DFT results

alpha-Sn (Fd-3m)
functional: DFT (PBE)
Poisson's ratio (Hill average): 0.247
Vickers hardness (empirical estimate): 3.166 GPa
longitudinal speed of sound in a polycrystal: 3.435 km/s
transverse speed of sound in a polycrystal: 1.990 km/s
elastic Debye temperature: 196.9 K
experiment: Debye temperature 210 K (gray); Sn (I41/amd): Vickers hardness 0.05 GPa, longitudinal speed of sound 3.32 km/s (298 K), transverse speed of sound 1.594 km/s (293 K); Sn (β (white), I41/amd): Poisson's ratio 0.332

Hf3ZrN4 (Pm-3m)
functional: DFT (r2SCAN)
Poisson's ratio (Hill average): 0.252
longitudinal speed of sound in a polycrystal: 6.468 km/s
transverse speed of sound in a polycrystal: 3.723 km/s
elastic Debye temperature: 543.4 K

antiperovskite La₃InC
functional: DFT (PBE)
Poisson's ratio (Hill average): 0.233
longitudinal speed of sound in a polycrystal: 4.096 km/s
transverse speed of sound in a polycrystal: 2.417 km/s
elastic Debye temperature: 260.0 K

cubic GaP (F-43m), fixed GaAs cell
functional: DFT (PBEsol)
Poisson's ratio (Hill average): 0.127
longitudinal speed of sound in a polycrystal: 5.399 km/s
transverse speed of sound in a polycrystal: 3.531 km/s
elastic Debye temperature: 406.8 K
experiment: unstrained GaP (F-43m): Poisson's ratio 0.31 (single crystal), longitudinal speed of sound 6.32 km/s (298 K), transverse speed of sound 3.75 km/s; unstrained GaP (zincblende, F-43m): Debye temperature 445 K

cubic ZnO (F-43m)
functional: DFT (PBEsol)
Poisson's ratio (Hill average): 0.375
longitudinal speed of sound in a polycrystal: 5.894 km/s
transverse speed of sound in a polycrystal: 2.632 km/s
elastic Debye temperature: 387.9 K
experiment: ZnO (P63mc): transverse speed of sound 2.945 km/s (single crystal, thickness shear mode), Debye temperature 416 K; ZnO (hexagonal, P63mc): Poisson's ratio 0.358 (polycrystal, 293 K); ZnO (hexagonal, point group 6mm, P63mc): longitudinal speed of sound 6400 m/s (single crystal, extensional mode)

WO3 (Pm-3m)
functional: DFT (r2SCAN)
Poisson's ratio (Hill average): 0.274
longitudinal speed of sound in a polycrystal: 7.914 km/s
transverse speed of sound in a polycrystal: 4.415 km/s
elastic Debye temperature: 610.2 K
experiment: WO3 (phase not stated): Debye temperature 380 K (1 to 55 K, calorimetric, heat capacity)

double perovskite Cs₂NaScCl₆
functional: vdW-DF2
Poisson's ratio (Hill average): 0.270
longitudinal speed of sound in a polycrystal: 3.829 km/s
transverse speed of sound in a polycrystal: 2.150 km/s
elastic Debye temperature: 228.6 K

YZn2 (Fd-3m), on the lattice of HfZn2
functional: DFT (PBEsol)
Poisson's ratio (Hill average): 0.299
longitudinal speed of sound in a polycrystal: 5.455 km/s
transverse speed of sound in a polycrystal: 2.922 km/s
elastic Debye temperature: 387.5 K

zinc-blende SnC
functional: DFT (PBE)
Poisson's ratio (Hill average): 0.217
Vickers hardness (empirical estimate): 12.83 GPa
longitudinal speed of sound in a polycrystal: 5.974 km/s
transverse speed of sound in a polycrystal: 3.591 km/s
elastic Debye temperature: 464.8 K

AlRuO3 (Pm-3m)
functional: DFT (r2SCAN)
remark: not the ground state
Poisson's ratio (Hill average): 0.271
longitudinal speed of sound in a polycrystal: 7.882 km/s
transverse speed of sound in a polycrystal: 4.418 km/s
elastic Debye temperature: 682.7 K

cubic C (Fd-3m)
functional: DFT (r2SCAN)
Poisson's ratio (Hill average): 0.067
Vickers hardness (empirical estimate): 82.83 GPa
longitudinal speed of sound in a polycrystal: 18.29 km/s
transverse speed of sound in a polycrystal: 12.46 km/s
elastic Debye temperature: 2271 K
experiment: Poisson's ratio 0.07 (diamond, 298 K), Vickers hardness 7000 kgf/mm², or 68.65 GPa (diamond), longitudinal speed of sound 18000 m/s (diamond, average value), transverse speed of sound 12.31 km/s (cubic, 298 K, quasi-isotropic), Debye temperature 1860 K (diamond)

cubic ZrC (Fm-3m), fixed TaC cell
functional: r2SCAN+rVV10
Poisson's ratio (Hill average): 0.261
longitudinal speed of sound in a polycrystal: 9.771 km/s
transverse speed of sound in a polycrystal: 5.561 km/s
elastic Debye temperature: 824.8 K
experiment: unstrained ZrC (NaCl type, Fm-3m): Debye temperature 617 K (298 K, diffraction, X-ray Debye-Waller factors); unstrained ZrC (cubic, Fm-3m): Poisson's ratio 0.196 (293 K, polycrystal average from single-crystal data)

B3 AlP, fixed GaP cell
functional: PW91
Poisson's ratio (Hill average): 0.247
longitudinal speed of sound in a polycrystal: 7.862 km/s
transverse speed of sound in a polycrystal: 4.558 km/s
elastic Debye temperature: 543.8 K
experiment: unstrained AlP (F-43m): Debye temperature 687 K (300 K)

cubic Ca₂OsH₆ (Fm-3m)
functional: DFT (PBE)
Poisson's ratio (Hill average): 0.218
longitudinal speed of sound in a polycrystal: 4.867 km/s
transverse speed of sound in a polycrystal: 2.924 km/s
elastic Debye temperature: 438.7 K

diamond-cubic Ge (Fd-3m)
functional: DFT (r2SCAN)
Poisson's ratio (Hill average): 0.198
Vickers hardness (empirical estimate): 8.321 GPa
longitudinal speed of sound in a polycrystal: 5.274 km/s
transverse speed of sound in a polycrystal: 3.235 km/s
elastic Debye temperature: 374.4 K
experiment: Poisson's ratio 0.28, Knoop hardness 7.65 GPa, longitudinal speed of sound 5.32 km/s, transverse speed of sound 3.18 km/s (298 K, quasi-isotropic), Debye temperature 378 K (diamond)

cubic CsCdCl₃
functional: r2SCAN+rVV10
Poisson's ratio (Hill average): 0.295
longitudinal speed of sound in a polycrystal: 3.933 km/s
transverse speed of sound in a polycrystal: 2.120 km/s
elastic Debye temperature: 230.7 K

cubic Sc (Fm-3m)
functional: AM05
Poisson's ratio (Hill average): 0.307
longitudinal speed of sound in a polycrystal: 5.295 km/s
transverse speed of sound in a polycrystal: 2.792 km/s
elastic Debye temperature: 323.2 K
experiment: Sc (P63/mmc): longitudinal speed of sound 5.57 km/s (polycrystal, transducer transit time), transverse speed of sound 3.07 km/s; Sc (α, P63/mmc): Poisson's ratio 0.279, Debye temperature 345.3 K (0 K, calorimetric)

CsCl-type RuGa
functional: revPBE
Poisson's ratio (Hill average): 0.298
longitudinal speed of sound in a polycrystal: 5.410 km/s
transverse speed of sound in a polycrystal: 2.903 km/s
elastic Debye temperature: 398.2 K

cubic Cu₂O (Pn-3m)
functional: DFT (PBEsol)
Poisson's ratio (Hill average): 0.479
longitudinal speed of sound in a polycrystal: 4.686 km/s
transverse speed of sound in a polycrystal: 0.950 km/s
elastic Debye temperature: 138.8 K
experiment: Poisson's ratio 0.455 (Cu2O type, Hill average from single-crystal elastic constants, ultrasonic pulse), longitudinal speed of sound 4.5 km/s (single crystal), Debye temperature 188 K (cuprite, 298 K)

cubic LaB₆ (Pm-3m)
functional: DFT (PBEsol)
Poisson's ratio (Hill average): 0.203
longitudinal speed of sound in a polycrystal: 8.664 km/s
transverse speed of sound in a polycrystal: 5.292 km/s
elastic Debye temperature: 805.5 K
experiment: Poisson's ratio 0.2, Debye temperature 396 K

ZB InP
functional: DFT (PBE)
Poisson's ratio (Hill average): 0.277
Vickers hardness (empirical estimate): 4.730 GPa
longitudinal speed of sound in a polycrystal: 4.706 km/s
transverse speed of sound in a polycrystal: 2.613 km/s
elastic Debye temperature: 291.1 K
experiment: Poisson's ratio 0.37 (zincblende, single crystal, 300 K, stress and strain within (111) plane, derived from measured elastic constants, ultrasound velocity), microindentation hardness 4.1 GPa, longitudinal speed of sound 5.13 km/s, transverse speed of sound 3.1 km/s (zincblende, 300 K), Debye temperature 420 K (zincblende, 273 K, calorimetric)

L1₂-ordered Pt₃Ag
functional: DFT (PBE)
Poisson's ratio (Hill average): 0.365
longitudinal speed of sound in a polycrystal: 3.899 km/s
transverse speed of sound in a polycrystal: 1.799 km/s
elastic Debye temperature: 239.4 K

cubic InSb (F-43m), fixed GaSb cell
functional: DFT (PBE)
Poisson's ratio (Hill average): 0.405
longitudinal speed of sound in a polycrystal: 4.111 km/s
transverse speed of sound in a polycrystal: 1.640 km/s
elastic Debye temperature: 178.1 K
experiment: unstrained InSb (F-43m): longitudinal speed of sound 3.7 km/s, transverse speed of sound 1.91 km/s (293 K), Debye temperature 202 K; unstrained InSb (sphalerite, F-43m): Poisson's ratio 0.27

cubic Sr₂Si (Fm-3m), fixed Ca₂Si cell
functional: r2SCAN+D3(BJ)
Poisson's ratio (Hill average): 0.359
longitudinal speed of sound in a polycrystal: 4.830 km/s
transverse speed of sound in a polycrystal: 2.267 km/s
elastic Debye temperature: 244.1 K

cubic LiRuCd₂ (Fm-3m), fixed LiRuIn₂ cell
functional: DFT (PBE)
Poisson's ratio (Hill average): 0.333
longitudinal speed of sound in a polycrystal: 3.920 km/s
transverse speed of sound in a polycrystal: 1.962 km/s
elastic Debye temperature: 253.2 K

rock-salt PbSe (Fm-3m)
functional: DFT (PBE)
Poisson's ratio (Hill average): 0.256
longitudinal speed of sound in a polycrystal: 3.246 km/s
transverse speed of sound in a polycrystal: 1.858 km/s
elastic Debye temperature: 197.8 K
experiment: Poisson's ratio 0.29 (300 K, ultrasonic pulse-echo), longitudinal speed of sound 3200 m/s (300 K, ultrasonic pulse-echo), transverse speed of sound 1760 m/s (NaCl type), Debye temperature 138 K (cubic, single crystal)

cubic CsCaCl₃
functional: DFT (PBE)
Poisson's ratio (Hill average): 0.265
longitudinal speed of sound in a polycrystal: 3.841 km/s
transverse speed of sound in a polycrystal: 2.174 km/s
elastic Debye temperature: 225.3 K

cubic HfNF (F-43m)
functional: rSCAN
Poisson's ratio (Hill average): 0.321
longitudinal speed of sound in a polycrystal: 5.905 km/s
transverse speed of sound in a polycrystal: 3.032 km/s
elastic Debye temperature: 452.8 K

face-centered cubic Ru
functional: DFT (PBEsol)
Poisson's ratio (Hill average): 0.248
longitudinal speed of sound in a polycrystal: 7.043 km/s
transverse speed of sound in a polycrystal: 4.074 km/s
elastic Debye temperature: 567.3 K
experiment: Ru (P63/mmc): longitudinal speed of sound 6530 m/s, Debye temperature 600 K (0 K); Ru (hcp, P63/mmc): Poisson's ratio 0.25 (298 K, annealed), transverse speed of sound 3740 m/s

rock-salt TiC (Fm-3m)
functional: DFT (PBE)
Poisson's ratio (Hill average): 0.214
longitudinal speed of sound in a polycrystal: 10.05 km/s
transverse speed of sound in a polycrystal: 6.063 km/s
elastic Debye temperature: 920.6 K
experiment: Poisson's ratio 0.191, longitudinal speed of sound 10.12 km/s (ceramic, ultrasonic pulse-echo), transverse speed of sound 6.1 km/s (ceramic, 96% dense, pulse-echo ultrasonic), Debye temperature 845 K (calorimetric)

γ-Si₃N₄ (Fd-3m)
functional: DFT (LDA)
Poisson's ratio (Hill average): 0.167
Vickers hardness (empirical estimate): 40.49 GPa
longitudinal speed of sound in a polycrystal: 12.79 km/s
transverse speed of sound in a polycrystal: 8.091 km/s
elastic Debye temperature: 1318 K
experiment: Poisson's ratio 0.28 (γ, 298 K), Vickers hardness 35 GPa, longitudinal speed of sound 12.55 km/s (cubic spinel (gamma), ceramic, Brillouin scattering), transverse speed of sound 7.84 km/s (cubic spinel (gamma), ceramic, Brillouin scattering); Si3N4 (phase not stated): Debye temperature 1150 K

cubic AlN (F-43m)
functional: DFT (r2SCAN)
Poisson's ratio (Hill average): 0.237
Vickers hardness (empirical estimate): 20.33 GPa
longitudinal speed of sound in a polycrystal: 10.94 km/s
transverse speed of sound in a polycrystal: 6.419 km/s
elastic Debye temperature: 970.0 K
experiment: AlN (P63mc): Poisson's ratio 0.25 (ceramic, hot-pressed), longitudinal speed of sound 10.45 km/s (ceramic, sintered, 4-6 um grains, 1-2% voids), transverse speed of sound 6.396 km/s (single crystal, average of measured single-crystal elastic constants), Debye temperature 1150 K (298 K); AlN (hexagonal, P63mc): Vickers hardness 1200 kgf/mm², or 11.77 GPa